DFT results

RhC₆N₆H₃ [P3̄1m, no. 162], biaxial ε∥ = +2.4%, (0001) plane by PET-OMat-S (machine-learned potential) -> cell volume per atom 14.2 Å³/atom
Cs₄Mg₂Cd₂Sb₃As [Fmm2, no. 42], under an applied pressure of 1.5 GPa by HSE06 -> cell volume per atom 33.4 Å³/atom
Mg₃Se₂Te [P3m1, no. 156] by OFR2 -> cell volume per atom 27.9 Å³/atom
Ti₄SnSiC₂ [P6̄m2, no. 187], under uniaxial strain of -1% in the [112̄0] direction by MACE-MPA-0 (machine-learned potential) -> cell volume per atom 13.9 Å³/atom
TaTi₅C₂ [Pm, no. 6] by PET-OMat-S (machine-learned potential) -> cell volume per atom 14.7 Å³/atom
C5H13Cl3N2Zn [P21] by HSE06+D3 -> cell volume per atom 10.8 Å³/atom; vs experiment: volume = 11.21 Å³/atom (293 K, diffraction)
Sr2ZrPdO6 [Fm-3m] by OFR2 -> cell volume per atom 12.9 Å³/atom
Zr₂TiVS₈ [P3̄m1, no. 164], under an applied pressure of 2 GPa by SevenNet-0+D3(BJ) (machine-learned potential) -> cell volume per atom 18.6 Å³/atom